## YCo2As2 (I4/mmm)
PET-OMat-S (machine-learned potential) results
remark: without LO-TO splitting
maximum zone-center phonon frequency (no LO-TO splitting): 277 cm-1

## Bi₂MgO₆ (C2/m, No. 12)
MACE-MPA-0 (machine-learned potential) results
remark: without LO-TO splitting
maximum zone-center phonon frequency (no LO-TO splitting): 507 cm-1

## AlNiIrFe (Pmmm, No. 47)
PET-OMat-S (machine-learned potential) results
remark: without LO-TO splitting
maximum zone-center phonon frequency (no LO-TO splitting): 341 cm-1

## KRbGeF₆ (P312, No. 149)
r²SCAN results
remark: without LO-TO splitting
maximum zone-center phonon frequency (no LO-TO splitting): 601 cm-1

## chalcopyrite LiInS2 (I-42d)
PET-OMat-S (machine-learned potential) results
remark: without LO-TO splitting
maximum zone-center phonon frequency (no LO-TO splitting): 356 cm-1
observed: LiInS2 (Pna21): highest zone-centre phonon = 400.4 cm⁻¹ (single crystal, polarized infrared reflectivity fit)

## NiFeNb (Pma2, No. 28)
GGA-PBEsol results
remark: without LO-TO splitting
maximum zone-center phonon frequency (no LO-TO splitting): 372 cm-1

## HgMg₅O₆ (C2/m, No. 12)
MACE-MPA-0 (machine-learned potential) results
remark: without LO-TO splitting
maximum zone-center phonon frequency (no LO-TO splitting): 552 cm-1

## indium monotelluride, two-dimensional crystal
SevenNet-l3i5 (machine-learned potential) results
remark: without LO-TO splitting
maximum zone-center phonon frequency (no LO-TO splitting): 186 cm-1

## Au2HgSiS3Se (Cm)
GGA-PBEsol results
remark: without LO-TO splitting
maximum zone-center phonon frequency (no LO-TO splitting): 494 cm-1

## SbNO₂Cl₆ (Cmmm, No. 65)
SevenNet-l3i5+D3(BJ) (machine-learned potential) results
remark: without LO-TO splitting
maximum zone-center phonon frequency (no LO-TO splitting): 2409 cm-1

## methane (I-43m, No. 217), under 1 GPa pressure
HSE06+D3 results
remark: without LO-TO splitting
maximum zone-center phonon frequency (no LO-TO splitting): 3181 cm-1

## carbon dioxide (Pbcn, No. 60), under 8 GPa pressure
rVV10 results
remark: without LO-TO splitting
maximum zone-center phonon frequency (no LO-TO splitting): 2343 cm-1
observed: CO2 (alpha-CO2 (cubic), Pa-3): highest zone-centre phonon = 2344 cm⁻¹ (film, 65 K, infrared transmission spectroscopy)

## Ti₂BAs (Cmcm, No. 63)
PET-OMAD-S (machine-learned potential) results
remark: without LO-TO splitting
maximum zone-center phonon frequency (no LO-TO splitting): 572 cm-1

## Ni₃Co₃W₂ (R32, No. 155)
MACE-MPA-0 (machine-learned potential) results
remark: without LO-TO splitting
maximum zone-center phonon frequency (no LO-TO splitting): 338 cm-1

## ZnBe₂Se₂Te (I-4m2, No. 119)
GGA-PBEsol results
remark: without LO-TO splitting
maximum zone-center phonon frequency (no LO-TO splitting): 544 cm-1

## CsCl-type uranium antimonide
SevenNet-l3i5 (machine-learned potential) results
remark: without LO-TO splitting
maximum zone-center phonon frequency (no LO-TO splitting): 135 cm-1

## Y₂N₃ (P-3m1, No. 164)
LDA results
remark: without LO-TO splitting
maximum zone-center phonon frequency (no LO-TO splitting): 455 cm-1

## Al₅Ga₂P₇ (R3m, No. 160)
SevenNet-l3i5+D3(BJ) (machine-learned potential) results
remark: without LO-TO splitting
maximum zone-center phonon frequency (no LO-TO splitting): 430 cm-1

## FeMn₃Ti₄ (P4/mmm, No. 123)
PET-OMat-S (machine-learned potential) results
remark: without LO-TO splitting
maximum zone-center phonon frequency (no LO-TO splitting): 325 cm-1

## TlAgSr₂ (P2₁/m, No. 11)
GGA-PBEsol results
remark: without LO-TO splitting
maximum zone-center phonon frequency (no LO-TO splitting): 120 cm-1

## MgZrPd (P-62m)
r²SCAN results
remark: without LO-TO splitting
maximum zone-center phonon frequency (no LO-TO splitting): 321 cm-1

## Cs2CuSnTeSe3 (Cm)
MACE-MPA-0 (machine-learned potential) results
remark: without LO-TO splitting
maximum zone-center phonon frequency (no LO-TO splitting): 210 cm-1

## PSb2Te4 (R-3m)
rVV10 results
remark: without LO-TO splitting
maximum zone-center phonon frequency (no LO-TO splitting): 173 cm-1

## PdPt2Sb2 (R-3m)
SevenNet-0 (machine-learned potential) results
remark: without LO-TO splitting
maximum zone-center phonon frequency (no LO-TO splitting): 146 cm-1

## SrCa3Mg4 (P4/mmm)
vdW-DF-cx results
remark: without LO-TO splitting
maximum zone-center phonon frequency (no LO-TO splitting): 200 cm-1

## NbZr₄C₄ (I4/m, No. 87)
GGA-PBEsol results
remark: without LO-TO splitting
maximum zone-center phonon frequency (no LO-TO splitting): 643 cm-1

## VMo₂WSe₈ (P3m1, No. 156)
r2SCAN+D3(BJ) results
remark: without LO-TO splitting
maximum zone-center phonon frequency (no LO-TO splitting): 363 cm-1

## SnAu₄La (F-43m, No. 216)
PET-OMat-S (machine-learned potential) results
remark: without LO-TO splitting
maximum zone-center phonon frequency (no LO-TO splitting): 174 cm-1

## RuFe2AlC (P4/mmm)
GGA-PBEsol results
remark: without LO-TO splitting
maximum zone-center phonon frequency (no LO-TO splitting): 689 cm-1

## InNi₄Au (Cmmm, No. 65)
PET-OMat-S (machine-learned potential) results
remark: without LO-TO splitting
maximum zone-center phonon frequency (no LO-TO splitting): 227 cm-1

## LuScH2ClI3 (P3m1)
MACE-MPA-0+D3(BJ) (machine-learned potential) results
remark: without LO-TO splitting
maximum zone-center phonon frequency (no LO-TO splitting): 1168 cm-1

## In₂Sn₂Ag₃Cu₃ (Pm, No. 6)
PET-OMat-S (machine-learned potential) results
remark: without LO-TO splitting
maximum zone-center phonon frequency (no LO-TO splitting): 171 cm-1